First-principles data

| compound | space group | case | method | remark | result | experiment |
|---|---|---|---|---|---|---|
| wolframite-type ScNbO4 | P2/c | Mn substituting for Sc, 1 in 4 | HSE06 | - | computed width of the largest electronic gap close to EF 2.403 eV; computed HOMO-LUMO gap 2.403 eV; total spin magnetic moment of the cell 4 Bohr magnetons; maximum spin magnetic moment on a single atom 3.523 Bohr magnetons | ScNbO4 (P2/c): optical gap 4.8 eV (from a fit with excitons, not a Tauc plot, at room temperature, by diffuse reflectance, on a powder) |
| trigonal Al2 Mo1 Ti3 | #164 | (101̄0)-oriented surface, film 11.6 angstroms in thickness | LDA | doubtful: it includes the strain energy of another functional's geometry | surface formation energy 2.58 J/m^2 | - |
| Ge1 S4 Se4 Sn3 | - | N_{S} center (site 3 of 4) in a sheet, 1 of 12 replaced | PBEsol | - | workfunction 5.95 eV | - |
| PtCu2 | - | (001) film, about 11 Å thick, with Ni for the outermost Cu | HSE06 | - | net magnetization 0.19 Bohr magnetons per atom | - |
| cubic Be1 O1 | #223 | N_{O} center, 1 of 24 replaced | PBE0 | doubtful | computed width of the largest electronic gap close to EF 3.658 eV | undoped Be1 O1 (P63mc): band gap 10.4 eV |
| tetragonal Au3 Mg2 Ti1 | #123 | - | OFR2 | - | net magnetization 0.16 Bohr magnetons per atom | - |
| Li2MgZnN2 | R3m | (11-20) surface, 8.7 Å film | SCAN+rVV10 | - | ionisation energy 4.05 eV | - |
| NbRhCoGa | F-43m | (110) surface, 10.7 Å film | BEEF-vdW | - | computed band gap 0.00 eV | - |
| triclinic As2 P1 Sb1 Sn2 Zn2 | #1 | - | r2SCAN | - | average volume per atom 26.0 Å3/atom | - |
| cubic In1 Ti3 | #221 | - | PBEsol+DMFT | - | computed band gap 0.00 eV | - |
| trigonal Cs2 F6 Pb1 | #164 | - | r2SCAN | doubtful | hole effective mass mh* harmonically averaged over directions 8.357 m0 | - |
| orthorhombic Ba1 Pd1 Sr2 | #63 | (001)-oriented surface, film 10.4 angstroms in thickness | HSE12s | - | density of states within about 0.2 eV of the Fermi energy 0.776 states/eV per atom | - |
| CsNaPb2Br6 | R3 | neutral Br vacancy (site 2 of 2), 30-atom cell, from the pure elements | PBEsol | - | E_f 3.00 eV | - |
| hexagonal In1 Pt1 Sr1 | #189 | (101̄0)-oriented surface, film 6.6 angstroms in thickness | SOGGA | - | workfunction 2.65 eV | - |
| rhombohedral Cu1 Ga1 Se4 Zn2 | #160 | v_{Zn}⁰ center (site 1 of 2), 32-atom simulation cell, with respect to the elemental phases | PBEsol | - | E_f 1.70 eV | - |
| cubic Co4 Ta1 Zr1 | #216 | v_{Zr}⁰ center, 24-atom simulation cell, with respect to the elemental phases | r2SCAN | - | E_f 2.13 eV | - |
| orthorhombic Al2 Ba1 Pt1 | #63 | (001)-oriented surface, film 11.0 angstroms in thickness | rev-vdW-DF2 | - | workfunction 3.50 eV | - |
| monoclinic As2 In5 N2 P1 | #8 | - | PBEsol | - | a-axis lattice constant 6.818 Å; unit-cell parameter b 3.936 Å; lattice parameter c 16.60 Å | - |
| Pt4Ag | I4/m | (100) surface, 9.4 Å film | vdW-DF3-opt2 | doubtful: it includes the strain energy of another functional's geometry | surface formation energy 2.19 J/m^2 | - |
| trigonal As2 Mg1 O6 | #162 | (112̄0)-oriented surface, film 4.8 angstroms in thickness | HSE06 | - | E_vac − E_CBM 4.96 eV | - |
| orthorhombic Al1 As4 In3 | #38 | - | HSE06 | - | computed width of the largest electronic gap close to EF 0.867 eV; computed HOMO-LUMO gap 0.867 eV | - |
| cubic Al2 C1 Ti6 | #225 | - | SevenNet-l3i5 (machine-learned potential) | - | heat of formation -0.51 eV atom⁻¹ | - |
| tetragonal Mn1 Mo1 V2 | #123 | - | LDA (VWN) | - | density of states within about 0.4 eV of the Fermi energy 0.647 states/eV per atom | - |
| Mg2GeO4 | Fddd | (001) surface, 8.1 Å film | HISS | doubtful: it includes the strain energy of another functional's geometry | surface formation energy 1.20 J/m^2 | - |